Calculations on NbCdI4 [C2/m, #12] with rVV10 yield an average volume per atom of 35 Å^3/atom.
With LAK, we obtain for B19 TiPt [Pmma, #51] (uniaxial strain ε = +1.5% along [001]) an average volume per atom of 16 Å^3/atom. Measurements on unstrained TiPt (Pm-3m) find a volume of 16.26 Å³/atom (diffraction).
With rMS-RPBEl, we obtain for Heusler Co2MnGa [Fm-3m, #225] an average volume per atom of 11 Å^3/atom.
With SOGGA11, we obtain for CSi2 [I4_1/amd, #141] an average volume per atom of 13 Å^3/atom.
With TPSS, we obtain for Ba2TaS2Se2 [I4/mmm, #139] an average volume per atom of 27 Å^3/atom.
Calculations on NaInSnF6 [P312, #149] with r2SCAN meta-GGA yield an average volume per atom of 18 Å^3/atom.
Calculations on InAl4As4Sb [Imm2, #44] with PET-OMAD-S (machine-learned potential) yield an average volume per atom of 25 Å^3/atom.
With r2SCAN+rVV10, we obtain for Mg2Cu [P63/mmc] an average volume per atom of 17 Å^3/atom. When Mg2Cu (Fddd) is measured, the volume is 18.22 Å³/atom (diffraction).
Calculations on Mg4MoTeO10 [Amm2] with HSE06 hybrid DFT yield an average volume per atom of 12 Å^3/atom.
With DFT (PBEsol), we obtain for Ge2Si3 [R-3m] an average volume per atom of 21 Å^3/atom.
Calculations on RbLiCdS2 [I-4m2, #119] with r2SCAN meta-GGA yield an average volume per atom of 24 Å^3/atom.
Calculations on MgCN2 [R-3m] with vdW-DF yield an average volume per atom of 12 Å^3/atom.